crystal, space group, system, theory, remark, result, measured
hR24-tungsten triboride, -, -, rSCAN, -, enthalpy of formation -0.3 eV atom⁻¹, -
alpha-titanium, "P6_3/mmc, hexagonal", -, HSE06, -, mean atomic volume 17 A^3/atom, volume = 17.66 Å³/atom (diffraction)
potassium hexafluorotantalate, "Fm-3m, cubic", -, DSH, -, calculated min. direct gap 13.98 eV, -
K2NaLiZn2Se4, "C222, orthorhombic", -, WC, -, enthalpy of formation -1.0 eV atom⁻¹, -
Pb4Si3C, "P3m1, trigonal", -, MS2, -, electronic density of states near the Fermi level (within about 0.2 eV) 0.236 states/eV per atom, -
TiAg2, "I4/mmm, tetragonal", -, HSE06, -, calculated E_g 0.0 eV, -
Ti2AgPdGa2, "P-6m2, hexagonal", at p = 12 GPa, LDA, -, electronic density of states near the Fermi level (within about 0.2 eV) 0.692 states/eV per atom, -
AgAlB4, "Immm, orthorhombic", -, PBEsol+D3, -, electronic density of states near the Fermi level (within about 0.2 eV) 0.181 states/eV per atom, -
Ta2SiC, "P6_3/mmc, hexagonal", -, MACE-MPA-0 (machine-learned potential), -, mean atomic volume 14 A^3/atom, -
MgHgZn2Te4, "P3m1, trigonal", -, r²SCAN, doubtful: two programs disagree under PBEsol, mean κ_lat (T = 300 K) 2.676 W m-1 K-1; κ_ph(300 K) perpendicular to the c axis 3.234 W m-1 K-1; c-axis component of the lattice thermal conductivity tensor at 300 K 1.559 W m-1 K-1; average lattice thermal conductivity of the isotopically pure crystal at 300 K 2.737 W m-1 K-1, -
ordered CdS0.2Se0.8, "I-4, tetragonal", -, vdW-DF-cx, doubtful: it includes the strain energy of another functional's geometry, enthalpy of formation -0.6 eV atom⁻¹, -
Ag2VPO6, "C2/m, monoclinic", at p = 6 GPa, r²SCAN, -, mean atomic volume 11 A^3/atom, Ag2VPO6 (C2/m) at ambient pressure: volume = 12.33 Å³/atom (diffraction)
Zr2VC3, P-3m1, -, PET-OMAD-S (machine-learned potential), -, softest optical mode frequency at q = 0 (negative if unstable) 168.6 cm⁻¹, -
Nb2V3Fe, "R-3m, rhombohedral", -1.5% isotropic strain within the (0001) plane, PBEsol, -, softest optical mode frequency at q = 0 (negative if unstable) 157.9 cm⁻¹, -
RbInF2Cl2, "P4/mmm, tetragonal", at the lattice parameters of CsInF2Cl2, r²SCAN, -, median optical transition energy 10.88 eV, -
CsNaTeBr4Cl2, "C2, monoclinic", -, r²SCAN, -, mean atomic volume 40 A^3/atom, -